DFT results

Task: estimate the LAK result for zinc selenite (space group Pbca).
Answer: theoretical E$_{g}$ 4.70 eV

Q: What does G0W0@HSE06 give for marcasite-type OsP2 (space group Pnnm) (on the r2SCAN structure)?
A: The theoretical E$_{g}$ is 1.33 eV.
As measured, it has an optical gap of 1.2 eV (ceramic, 298 K, approximate, sintered sample, diffuse reflectance).

Q: What does AM05 give for zinc antimonate (space group P4$_{2}$/mnm)?
A: The theoretical E$_{g}$ is 0.84 eV.
In the lab, it shows an optical gap of 3.38 eV (the weak onset of a forbidden direct transition, at an unstated temperature, from a Tauc plot, on a single crystal).

Q: What does DD-r²SCANH with spin-orbit coupling give for lithium orthothiogermanate (space group Pnma) (at the r2SCAN geometry)?
A: The theoretical E$_{g}$ is 4.53 eV.
In the lab, Li4GeS4 (Pnma) shows a band gap of 4.13 eV (orthorhombic).

Q: What does PBE0 give for half-Heusler MnNiSb (space group F-43m)?
A: The theoretical E$_{g}$ is 0.00 eV.
As measured, it has a band gap of 0 eV (C1_b half-Heusler, metallic, no gap).

Q: What does r²SCAN+rVV10, corrected for spin-orbit coupling give for MnI2 (space group P-3m1)?
A: The theoretical E$_{g}$ is 2.35 eV.
In the lab, MnI2 (P-3m1) shows a band gap of 4.4 eV (film, 1 layer, scanning tunnelling microscopy and spectroscopy).

Task: estimate the r²SCANh result for Cs2ZnGe3S8 (space group P21/c) (remark: it relaxed far from the starting structure).
Answer: theoretical E$_{g}$ 3.27 eV
Experimentally, Cs2ZnGe3S8 (phase not stated) has a band gap of 3.32 eV.

Q: What does BEEF-vdW give for cesium hexaiodotellurate(IV) (space group Fm-3m)?
A: The theoretical E$_{g}$ is 1.49 eV.
Experimentally, it has an optical gap of 1.59 eV (approximate, UV-visible diffuse reflectance).

Task: estimate the r2SCAN meta-GGA result for ErBiW$_{2}$O$_{9}$ (erbium bismuth tungsten oxide) (space group Pnma) (remark: 4f levels left out).
Answer: theoretical E$_{g}$ 3.22 eV

Q: What does PBE0 give for bismuth zinc oxyborate (space group Pba2)?
A: The theoretical E$_{g}$ is 4.46 eV.
Experimentally, Bi2ZnB2O7 (phase not stated) has a band gap of 3.03 eV.

Q: What does PBE0 give for zircon-type yttrium orthoarsenate?
A: The theoretical E$_{g}$ is 6.94 eV.

Task: estimate the PBE0 result for rock-salt strontium monosulfide (space group Fm-3m).
Answer: theoretical E$_{g}$ 4.15 eV
When it is measured, the band gap is 4.3 eV (face-centred cubic).

Q: What does HSE06+D3 give for Ba2CoWO6 (space group Fm-3m)?
A: The theoretical E$_{g}$ is 3.30 eV.
Measurements on it find an optical gap of 2.32 eV (powder, surface photovoltage at room temperature).

Task: estimate the DD-r²SCANH with spin-orbit coupling result for BaIn$_{2}$O$_{4}$ (barium indium oxide) (space group P2$_{1}$/c) (at the r2SCAN geometry).
Answer: theoretical E$_{g}$ 3.61 eV
Experimentally, it has a band gap of 2.8 eV (monoclinic, powder, diffuse reflectance).

Q: What does B3LYP give for K2Hg3Sn2S8 (space group Aea2) (on the r2SCAN+rVV10 structure)?
A: The theoretical E$_{g}$ is 2.44 eV.
Experiment gives it a band gap of 2.39 eV (α, orthorhombic).

Q: What does HSE06 hybrid DFT give for TlBiTe2 (space group R-3m)?
A: The theoretical E$_{g}$ is 0.72 eV.